Compound	Space group	Case	Functional	Remark	Result	expt.
B1 lead monotelluride	-	-	PBE	-	unit cell dimension a 6.569 angstrom	a = 6.446 Å (rock-salt)
cubic perovskite strontium metagermanate	-	-	HSEsol	-	average volume per atom 11 Å^3/atom	SrGeO3 (C2/c): volume = 15.91 Å³/atom (293 K, diffraction)
Ca3Al2Si3O12	Ia-3d, cubic	-	BLYP	-	low-frequency dielectric constant 10	static permittivity = 8.53 (grossular, 298 K)
YAuGe	P63mc, hexagonal	-	MS2	-	formation energy from the elements -0.9 eV per atom	-
tetragonal iron hemiboride	-	-	PBEsol	-	formation energy from the elements -0.4 eV per atom	formation enthalpy = -17 kcal/mol, or -0.246 eV/atom (298 K)
CaTaO2N	Pmc21	on the r2SCAN structure	G0W0 from r2SCAN, plus r2SCAN's shift by spin-orbit coupling	-	calculated VBM–CBM gap 2.9 eV	CaTaO2N (orthorhombic perovskite, Pnma): band gap = 2.4 eV (powder, diffuse reflectance)
ReB4	P63/mmc	-	BEEF-vdW	-	average volume per atom 8 Å^3/atom	-
orthoferrite samarium ferrite	Pnma, orthorhombic	-	rev-vdW-DF2	in its own antiferromagnetic order; 4f moments left out	magnetization M 0.0 μB/atom	saturation moment per atom = 0.0082 μB (orthoferrite, in a saturating field, weak ferromagnetic moment of canted antiferromagnet)
orthorhombic chromium monoarsenide	-	-	RPBE	in its own antiferromagnetic order	magnetization M 0.0 μB/atom	CrAs (zincblende, F-43m): saturation moment per atom = 1.5 μB (film, 300 K, epitaxial on GaAs(001), field in plane, SQUID magnetometry)
AgPd(IO3)3	P-1, triclinic	-	rVV10	-	unit cell dimension a 7.310 angstrom; lattice constant b 8.038 angstrom; c 8.652 angstrom; unit-cell parameter α 63.77 °; angle between the a and c axes 76.15 °; γ 82.40 °	-
K2S	Fm-3m	-	SCAN	-	calculated smallest direct gap 2.96 eV	-
argyrodite-type Ag7AsS6	-	r²SCAN-relaxed geometry	DD-r2SCANH with spin-orbit coupling	-	calculated smallest direct gap 1.54 eV	-